Computed values

cubic BaTiO<sub>3</sub> (space group Pm-3m) (-2% (111) biaxial strain) was studied in rigid-ion Morse (force field), where its volume equals 12.4 Å³/atom. As measured, unstrained BaTiO3 (Pm-3m) has a volume of 13.61 Å³/atom (diffraction).
trigonal Zn<sub>4</sub>SSe<sub>2</sub>Te (space group P3m1) was studied in MACE-MPA-0 (machine-learned potential), where its volume equals 24.3 Å³/atom.
orthorhombic GeSb<sub>2</sub>SeTe<sub>3</sub> (space group Imm2) was studied in PET-OMAD-S (machine-learned potential), where its volume equals 29.9 Å³/atom.
Within PET-OMat-S (machine-learned potential), tetragonal CaPd<sub>2</sub>As<sub>2</sub> (space group I4/mmm) is found to have a volume of 19.5 Å³/atom.
Within PET-OMAD-S+D3(BJ) (machine-learned potential), monoclinic In<sub>4</sub>Al<sub>2</sub>B<sub>2</sub>Sb<sub>3</sub>As<sub>5</sub> (space group Pm) is found to have a volume of 24.0 Å³/atom.
Sc3Ga2N5 (space group I4/mmm) (-1.2% biaxial strain in the (001) plane) was studied in PET-OMat-S+D3(BJ) (machine-learned potential), where its volume equals 10.5 Å³/atom.
BaLa3As3S (space group P-6m2) was studied in PET-OMat-S (machine-learned potential), where its volume equals 35.2 Å³/atom.
trigonal Pt<sub>2</sub>Ni<sub>3</sub>Ge<sub>2</sub>Si<sub>3</sub> (space group P3m1) (under an applied pressure of 12 GPa) was studied in r2SCAN, where its volume equals 14.0 Å³/atom.
cubic PbCaHfZrO<sub>6</sub> (space group F-43m) was studied in r2SCAN, where its volume equals 14.0 Å³/atom.
Within rev-vdW-DF2, SnO (space group Pmn21) is found to have a volume of 19.0 Å³/atom. Experimentally, SnO (P4/nmm) has a volume of 18.13 Å³/atom (296 K, diffraction).
Within PBE, monoclinic ZrW<sub>2</sub>Mo (space group P2/m) (under an applied pressure of 5 GPa) is found to have a volume of 16.7 Å³/atom.
hexagonal BaSe (space group P6<sub>3</sub>/mmc) (at 0.5 GPa, starting from the P63/mmc structure) was studied in PET-OMat-S (machine-learned potential), where its volume equals 36.4 Å³/atom. When BaSe (Fm-3m) at ambient pressure is measured, the volume is 35.94 Å³/atom (diffraction).
Sr3HfSn2O9 (space group P4/mmm) was studied in CHGNet 0.3.0 (machine-learned potential), where its volume equals 14.0 Å³/atom.
tetragonal Fe<sub>3</sub>PtNi<sub>4</sub> (space group P4/mmm) (uniaxial strain ε = -0.5% along [001]) was studied in EAM (force field), where its volume equals 11.3 Å³/atom.
Within PBE, SiO2 (space group Fd-3m) is found to have a volume of 17.2 Å³/atom. Experiment gives it a volume of 15.04 Å³/atom (diffraction).
monoclinic CuBiBr<sub>2</sub>I<sub>2</sub> (space group P2/m) (under an applied pressure of 3 GPa) was studied in PET-OMAD-S+D3(BJ) (machine-learned potential), where its volume equals 26.7 Å³/atom.
Within PBE, tetragonal Pb<sub>2</sub>ZrTiO<sub>6</sub> (space group P4/mmm) (initially P4/mmm) is found to have a volume of 13.6 Å³/atom.
tetragonal Ni<sub>2</sub>Cu<sub>3</sub>Al<sub>3</sub> (space group P4mm) (under an applied pressure of 5 GPa) was studied in PET-OMat-S (machine-learned potential), where its volume equals 12.2 Å³/atom.
tetragonal Ag<sub>6</sub>InSn (space group P4/mmm) (+1% (100) biaxial strain) was studied in PET-OMat-S (machine-learned potential), where its volume equals 19.3 Å³/atom.
Within PBEsol, orthorhombic CdSnSSe (space group Amm2) (under an applied pressure of 6 GPa) is found to have a volume of 20.8 Å³/atom.
Within r2SCAN, hexagonal Au<sub>2</sub>CuSn<sub>3</sub> (space group P6<sub>3</sub>/mmc) is found to have a volume of 21.5 Å³/atom.
cubic Li<sub>2</sub>PdIn (space group F-43m) was studied in r2SCAN, where its volume equals 16.1 Å³/atom.
Within r2SCAN, AuCu3-type ScIn3 (space group Pm-3m) (-0.5% biaxial strain in the (111) plane) is found to have a volume of 22.6 Å³/atom. Experimentally, unstrained ScIn3 (Pm-3m) has a volume of 22.18 Å³/atom (diffraction).
TaW2MoP4 (space group Cm) was studied in PET-OMAD-S (machine-learned potential), where its volume equals 14.5 Å³/atom.
Within LDA, hexagonal TiZrN<sub>2</sub> (space group P-6m2) (+3% (10-10) biaxial strain) is found to have a volume of 10.8 Å³/atom.
Within PBEsol, monoclinic Cd<sub>4</sub>SeTe<sub>3</sub> (space group Cc) is found to have a volume of 32.7 Å³/atom.
HfSi3C4 (space group P3m1) was studied in PET-OMat-S (machine-learned potential), where its volume equals 11.9 Å³/atom.
skutterudite FeSb<sub>3</sub> was studied in MACE-MPA-0 (machine-learned potential), where its volume equals 23.8 Å³/atom.
Within PBEsol, BaMnO3 (space group P63cm) (+1% uniaxial strain along [0001]) is found to have a volume of 13.8 Å³/atom. When unstrained BaMnO3 (P63cm) is measured, the volume is 13.46 Å³/atom (diffraction).
Within PBE+D3(BJ), Ga2AlB3N6 (space group Amm2) (at 3 GPa) is found to have a volume of 10.7 Å³/atom.
W2Mo2S7Se (space group P3m1) (-1% biaxial strain in the (0001) plane) was studied in MACE-MPA-0+D3(BJ) (machine-learned potential), where its volume equals 17.9 Å³/atom.
Within PBE, tetragonal Sr<sub>2</sub>TaSnO<sub>6</sub> (space group P4/mmm) (under an applied pressure of 3 GPa) is found to have a volume of 14.0 Å³/atom.